HSEsol gives ScIrCo2 (P4/mmm) a calculated band gap of 0.0 eV.
DFT (PBEsol) gives cubic Laves phase EuRh2 (-3.6% biaxial strain in the (001) plane) a calculated band gap of 0.0 eV.
hybrid DFT (HSE06) gives NbMoWPt2Si6 (P1) a calculated band gap of 0.0 eV.
r2SCAN-L gives ScPt6Ag (P4/mmm) (+1.6% biaxial strain in the (001) plane) a calculated band gap of 0.0 eV.
LAK gives Sr3In2O6 (I4/mmm) (+1.5% biaxial strain in the (001) plane, other dimensions held) a calculated band gap of 1.6 eV.
hybrid DFT (HSE06) predicts that AlBN2 (Pmm2) (at 4 GPa) has a calculated band gap of 3.9 eV.
TASK gives C2H6N10O2 (P-1) (-2% biaxial strain in the (001) plane) a calculated band gap of 4.1 eV.
mBEEF predicts that Mn3Ge (Pm-3m) (+4.5% shear strain between [001] and [110]) has a calculated band gap of 0.0 eV. Experiment gives unstrained Mn3Ge (phase not stated) a band gap of 0 eV (a metal, no gap).
r2SCANh predicts that Ga4PAsSb2 (I-42m) (on the lattice of In4PAsSb2) has a calculated band gap of 0.0 eV.
hybrid DFT (HSE06) predicts that CsSrBi (P4/nmm) (at 3 GPa) has a calculated band gap of 1.7 eV.
sX-LDA gives CdSiAs2 (Amm2) a calculated band gap of 0.0 eV. In experiments on CdSiAs2 (chalcopyrite, I-42d), the band gap is 1.55 eV (298 K, direct).
HSE06+D3 gives C10H9BrClNO2 (P21) a calculated band gap of 5.0 eV.
r2SCAN+SOC gives LuNi2Ge2 (I4/mmm) a calculated band gap of 0.0 eV.
r2SCAN+SOC gives lanthanum oxyorthosilicate (C2/c) (-3% biaxial strain in the (001) plane) a calculated band gap of 4.6 eV. In experiments on La2SiO5 (P21/c), the optical gap is 4.94 eV (undoped, indirect-allowed Tauc plot, diffuse reflectance).
DFT (PBEsol) gives Zn4Cu3 (I4/mmm) (-3% uniaxial strain along [110]) a calculated band gap of 0.0 eV.
PBEsol+DMFT gives Ti2Zn3Al3 (Pmmm) a calculated band gap of 0.0 eV.
DFT (r2SCAN) gives CoCuAs (F-43m) a calculated band gap of 0.0 eV.
hybrid DFT (HSE06) gives Pd3Au2Ga2 (C2/m) (-1% uniaxial strain along [001]) a calculated band gap of 0.0 eV.
HISS predicts that AgNi2IO6 (R3) (-2% biaxial strain in the (0001) plane) (remark: not the ground state) has a calculated band gap of 3.3 eV.
GAM predicts that H2GaCl5 (P1) has a calculated band gap of 4.5 eV.
B1WC predicts that Ga6AlN2As5 (Cm) has a calculated band gap of 0.9 eV.
r2SCANh gives SrTe3 (P-421m) a calculated band gap of 1.3 eV.
DFT (PBEsol) predicts that hafnium nitride (P63/mmc) has a calculated band gap of 0.0 eV. Experimentally, HfN (Fm-3m) has a band gap of 0 eV (a metal, no gap).
hybrid DFT (HSE06) predicts that Cu2MoO4 (C2/c) has a calculated band gap of 2.0 eV.